Task: estimate the PBEsol result for D8₈ Mn5Si3.
Answer: cell volume per atom 11.0 Å3/atom
Experimentally, Mn5Si3 (P63/mcm) has a volume of 12.38 Å³/atom (diffraction).

Q: What does rev-vdW-DF2 give for η-Ti4Ni2O?
A: The elastic modulus C33 is 267 GPa, the elastic modulus C44 is 67.0 GPa and the elastic modulus C66 is 67.0 GPa.

Task: estimate the HSE06 result for NaLiHSiB3O8 (P21/c, No. 14).
Answer: theoretical bandgap energy 7.12 eV

Task: estimate the BEEF-vdW result for α-beryllium chloride.
Answer: cell parameter a 5.467 Å, lattice parameter b 10.208 Å and cell length c 5.275 Å
Measurements on it find a = 5.285, b = 9.807, c = 5.227 Å (diffraction, on the paper's own axes).

Task: estimate the r2SCAN0 result for Tl3VS4 (I-43m).
Answer: theoretical minimum vertical gap between the valence and conduction bands 3.80 eV
In experiments on Tl3VS4 (I-43m), the band gap is 1.76 eV (cubic, photoconductivity).

Task: estimate the vdW-DF3-opt2 result for CeMoO4Cl (Pc) (remark: in its own antiferromagnetic order).
Answer: total magnetic moment per atom 0.00 μB per atom

Task: estimate the revPBE result for Zr2Ga (I4/mcm, No. 140).
Answer: cell volume per atom 20.8 Å3/atom
Measurements on it find a volume of 20.39 Å³/atom (diffraction).

Task: estimate the vdW-DF2 result for spinel cadmium indium sulfide.
Answer: cell volume per atom 25.7 Å3/atom
In experiments on it, the volume is 22.48 Å³/atom (diffraction).

Task: estimate the B3LYP result for L12 CrPt3 (Pm-3m, No. 221).
Answer: cell parameter a 3.977 Å
Experiment gives it a = 3.873 Å (diffraction).

Q: What does LDA give for CsOH (Cmc21)?
A: The cell volume per atom is 16.2 Å3/atom.

Task: estimate the r2SCAN+rVV10 result for TaNi3 (P21/m).
Answer: cohesive energy 6.11 eV per atom

Q: What does revPBE give for BaTi4O9 (Pmmn)?
A: The cell volume per atom is 13.0 Å3/atom.

Task: estimate the revPBE+D3 result for yttrium nickel borocarbide (YNi2B2C) (I4/mmm, No. 139).
Answer: incompressibility 196 GPa
As measured, it has a bulk modulus of 180 GPa (body-centred tetragonal borocarbide, single crystal, resonant ultrasound spectroscopy).

Task: estimate the BLYP result for Hg3Se2Br2 (C2/m, No. 12) (remark: it relaxed far from the starting structure).
Answer: cell parameter a 20.558 Å, lattice parameter b 10.038 Å, cell length c 9.904 Å and lattice parameter β 90.56 °
When it is measured, a = 17.529, b = 9.408, c = 9.775 Å (on the paper's own axes).

Task: estimate the B3LYP result for argyrodite-type Ag8SiS6 (Pna21, No. 33) (remark: it relaxed far from the starting structure).
Answer: cell volume per atom 22.1 Å3/atom
In experiments on Ag8SiS6 (Pna21), the volume is 19.59 Å³/atom (diffraction).

Task: estimate the MACE-MPA-0 (a learned potential that was trained on PBE), at its own relaxed structure and not DFT's result for karrooite (magnesium dititanate) (Cmcm, No. 63).
Answer: cell volume per atom 11.7 Å3/atom
In experiments on MgTi2O5 (Cmcm), the volume is 11.37 Å³/atom (diffraction).

Task: estimate the HSE06+D3 result for WCl6 (R-3).
Answer: theoretical minimum vertical gap between the valence and conduction bands 2.68 eV

Task: estimate the r²SCAN result for alpha-lithium orthoborate (remark: of the electrons alone, at long wavelengths).
Answer: birefringence δ 0.0668

Q: What does rVV10 give for CsCl-type HoRh (remark: 4f moments left out)?
A: The spin moment per Rh atom is 0.00 μ_B.

Task: estimate the B3LYP result for cubic strontium fluoride (Fm-3m, No. 225).
Answer: incompressibility 68 GPa
Experimentally, it has a bulk modulus of 70 GPa (cubic, polycrystal, 293 K).

Q: What does SCAN give for B32 LiIn?
A: The ΔEf is -0.43 eV per atom.

Task: estimate the rVV10 result for rock-salt SrO (Fm-3m).
Answer: elastic modulus C33 177 GPa, elastic modulus C44 53.8 GPa and elastic modulus C66 53.8 GPa
Measurements on it find a C44 of 56 GPa.

Task: estimate the HSE06+D3 result for B1 lanthanum monosulfide.
Answer: isotropic shear modulus 45.0 GPa, tensile modulus (isotropic) 117 GPa, Poisson's ratio of a randomly oriented polycrystal 0.299, elastic modulus C11 244 GPa, elastic modulus C12 23.6 GPa and elastic modulus C13 23.6 GPa

Q: What does r2SCAN+D4 give for C14 TiMn2?
A: The spin moment per Ti atom is 0.47 μ_B and the spin moment per Mn atom is 2.80 μ_B.